First-principles data

HSE06+D3(BJ) predicts that GeSiS2Se2 in C2 (C2 configuration, 67% heteroatomic pairs) has a calculated band gap of 2.87 eV.

LDA predicts that Sc4C2Ge in R3m (same cell size and shape as In4C2Ge) has a density of states within about 0.2 eV of the Fermi level of 0.829 states/eV per atom.

HSE06 gives Mo4SSeTe6 in P3m1 ((0001) in-plane biaxial strain of +0.8%) a calculated smallest direct gap of 0.533 eV.

rev-vdW-DF2 gives CrFeCl3Br3 in R3 an electron effective mass of 3.05 electron masses.

rVV10 predicts that VMoSTe3 in P3m1 has a volume of 24.4 Å³ per atom.

r2SCAN+D3(BJ) predicts that CsBi2 in Fd-3m has a bulk modulus of 33 GPa.

PBE0@PBE predicts that CdZnTe2 in P-4m2 ((110) in-plane biaxial strain of +1.2%) has a calculated band gap of 2.30 eV.

SevenNet-0 (machine-learned potential) predicts that Ta3SnS6 in P63/mcm ((11-20) in-plane biaxial strain of -2%) has an energy relative to the unstrained cell of 5.421 meV/atom and a mean in-plane stress, positive in tension of -2.042 GPa.

WC gives C14 Laves phase TiFe2 (under uniaxial strain of +3% in the [11-20] direction) a magnetic moment of 0.42 μB per atom.

r²SCAN gives Fe4CoNi in Pm a magnetic moment of 2.22 μB per atom.

CHGNet 0.3.0+D3(BJ) (machine-learned potential) gives AlB5N6 in P-6m2 (at 0.5 GPa) a volume of 9.7 Å³ per atom.

vdW-DF gives a two-dimensional crystal of GeBiSbS4 (remark: doubtful) a work function of 6.32 eV.

LDA gives Ti2SiSn in P-6m2 a density of states within about 0.2 eV of the Fermi level of 0.823 states/eV per atom and a mean Fermi velocity of 3.901 10⁵ m/s.

rev-vdW-DF2 predicts that WMoS2Te2 in P3m1 (under uniaxial strain of +1.6% in the [1-100] direction) has a volume of 21.7 Å³ per atom.

PBE+D3(BJ) predicts that Bi2Sb2P3I3 in Cm (-0.5% biaxial strain in the (001) plane) has a volume of 30.2 Å³ per atom.

SCAN predicts that CrZrHfN3 in I4mm has a volume of 11.1 Å³ per atom.

PBEsol predicts that AlAsO4 in I-4 (under uniaxial strain of -2% in the [001] direction) has a static dielectric constant of 4.3.

vdW-DF-cx predicts that tetragonal YOCl in P4/nmm has a volume of 16.5 Å³ per atom. As measured, it has a volume of 16.75 Å³/atom (diffraction).

PBEsol predicts that Zr3CN in R-3 has a lowest optical phonon at the zone centre (negative if imaginary) of 137.1 cm⁻¹.

PBE predicts that ZnHgSeTe in Pmm2 ((100) in-plane biaxial strain of -0.5%) has a longest distance from Se to its first shell of neighbours of 2.719 Å and a strain normal to the (100) plane of 0.413 %.

PET-OMat-S (machine-learned potential) predicts that Li3VS4 in P-43m has a volume of 26.5 Å³ per atom.

PBEsol predicts that tetrataenite (NiFe) has a density of states within about 0.2 eV of the Fermi level of 0.640 states/eV per atom, a mean Fermi velocity of 4.585 10⁵ m/s, a spin polarisation near the Fermi level of -30.37 % and a largest spin moment on one atom of 2.533 μB. In the lab, Fe0.5Ni0.5 (alloy, Fm-3m) shows an ordered moment of 2.54 μB (single crystal, for Fe, 300 K, disordered, neutron scattering).

PBEsol gives W2TeO9 in Cmmm (under uniaxial strain of -3.6% in the [001] direction) a lattice constant a of 7.411 Å, a lattice constant b of 12.71 Å, a lattice constant c of 3.667 Å, a density of 6.145 g/cm³, a mean distance to the nearest neighbour of 1.871 Å and a shortest distance from O to its first shell of neighbours of 1.834 Å.

PBEsol gives Y2ScAlO6 in P-6m2 ((0001) in-plane biaxial strain of +1%, no out-of-plane cell relaxation) an energy relative to the unstrained cell of 2.973 meV/atom and a mean in-plane stress, positive in tension of 3.711 GPa.